First-principles data

[r²SCAN] YCo₃ (space group Cmcm): formation enthalpy = -0.09 eV atom⁻¹
[r²SCAN] PuSb3 (space group C2/m): volume = 27.2 Å³ per atom
[r²SCAN] CaCTeO₅ (space group Pbca): magnetization M = 0.00 μ_B/atom
[the RPA on a second structure type (on r2SCAN's orbitals)] ZrRhSb (space group F-43m): RPA total energy of the PbFCl-type polymorph relative to this structure = 212 meV atom⁻¹, absolute energy difference with respect to the PbFCl-type polymorph in the random-phase approximation = 212 meV atom⁻¹
[r²SCAN] dhcp La (space group P63/mmc): formation enthalpy = 0.00 eV atom⁻¹
[r²SCAN] Al₄SiC₄ (space group Pnma), without spin polarization: calculated minimum direct band gap = 1.61 eV [lab value: Al4SiC4 (hexagonal wurtzite-type Al4SiC4, P63mc): smallest direct gap 3.2 eV (phase modulated spectroscopic ellipsometry)]
[r²SCAN] Sr2Cu2CoO2S2 (space group I4/mmm): K0 = 90 GPa
[r2SCAN+U] CaBiVO5 (space group Pbca): volume = 14.8 Å³ per atom [lab value: volume 14.78 Å³/atom (diffraction)]
[r2SCAN+rVV10] Hg₂CdS₃ (space group Cc), (133̄) face: specific surface energy = 0.44 J/m2
[PBEsol+DMFT at 600 K with a fixed double counting] inverse perovskite Ti₃InC, double counting: fixed, bands: pbesol, kelvin: 600: DMFT magnetic-ion character of the band-edge states (lesser of the two edge values, 0 if there is no gap or a broad band defines it) = 0.00 %
[r²SCAN] Ir₆Sn₅B₂ (space group P6̄2m): magnetization M = 0.00 μ_B/atom
[r2SCAN+rVV10] Sr2DyRuO6 (space group P21/c) (remark: 4f moments left out): magnetization M = 0.00 μ_B/atom
[r²SCAN] In₂GeS (space group I4̄2d): formation enthalpy = -0.35 eV atom⁻¹
[HSE] half-Heusler TiCoSb: calculated bandgap energy = 1.40 eV
[r2SCAN+U] Fe23O25 (space group P-1): ρ_calc = 5.63 g cm⁻³, formation energy with respect to competing phases = 46 meV atom⁻¹ [lab value: Fe0.92O (alloy, wustite, NaCl type, Fm-3m): density 5.624 g/cm³]
[r²SCAN] Cu₂InBS₄ (space group I4̄): shear elastic modulus = 39 GPa, elastic modulus (E) = 103 GPa